{"compound": "Ca2SnPbAsP", "space_group": "#6", "system": "superlattice period 2 + 2", "method": "DFT-PBEsol", "bulk modulus K [GPa]": 46}
{"compound": "cubic tin(II) telluride", "method": "DFT-r2SCAN", "unit-cell edge length a [Å]": 6.372, "mass per unit volume [g/cc]": 6.324, "mean nearest-neighbour (NN) spacing [Å]": 3.186, "mean bond length at the Sn site for 6-fold coordination [Å]": 3.186, "measured": "a = 6.298 Å (cubic), density = 6.45 g/cm³ (298 K)"}
{"compound": "fluorite-type PtAl2", "space_group": "Fm-3m", "method": "DFT-HSE06", "heat of formation [eV atom⁻¹]": -1.0, "measured": "formation enthalpy = -252 kJ/mol (quoted from the de Boer and Pretorius compilations)"}
{"compound": "Co2HfSi2", "space_group": "#139", "method": "RPA@r2SCAN", "heat of formation [eV atom⁻¹]": -0.6}
{"compound": "Li2MnBr2Cl2", "space_group": "#65", "system": "superlattice period 1 + 1", "method": "DFT-r2SCAN", "polycrystalline longitudinal sound velocity [km s⁻¹]": 3.673, "polycrystalline transverse sound velocity [km s⁻¹]": 2.136, "Debye temperature derived from elastic moduli [K]": 252.1}
{"compound": "BaSrRuNbO6", "space_group": "R-3m", "system": "2 + 2 superlattice", "method": "SevenNet-l3i5 (machine-learned potential)", "GH [GPa]": 68.27, "E_VRH [GPa]": 180.4, "polycrystalline Poisson's ratio ν (Hill average)": 0.321, "polycrystalline longitudinal sound velocity [km s⁻¹]": 6.402, "polycrystalline transverse sound velocity [km s⁻¹]": 3.285, "Debye temperature derived from elastic moduli [K]": 459.9}
{"compound": "Ta5Ru", "space_group": "#12", "method": "SCAN+rVV10", "N(E) within ~0.4 eV of EF [states/eV per atom]": 0.721}
{"compound": "SnMoO4", "space_group": "#109", "method": "DFT-HSE06", "largest on-site spin moment [μB]": 1.773}
{"compound": "CaMgSbI", "system": "sheet", "method": "HSE06+D3", "calculated band gap Eg [eV]": 2.1}
{"compound": "Ti2SeS", "space_group": "P-6m2", "system": "4 + 4 superlattice", "method": "DFT-r2SCAN", "N(E) within ~0.4 eV of EF [states/eV per atom]": 0.305}
{"compound": "LaCuAuGaGe", "space_group": "#115", "system": "superlattice period 2 + 2", "method": "PET-MAD-S 1.6 (machine-learned potential)", "volume per atom [Å3/atom]": 19}
{"compound": "HfZrFe7", "space_group": "C2/m", "system": "2 + 2 superlattice", "method": "DFT-r2SCAN", "magnetization M [Bohr magnetons per atom]": 1.7}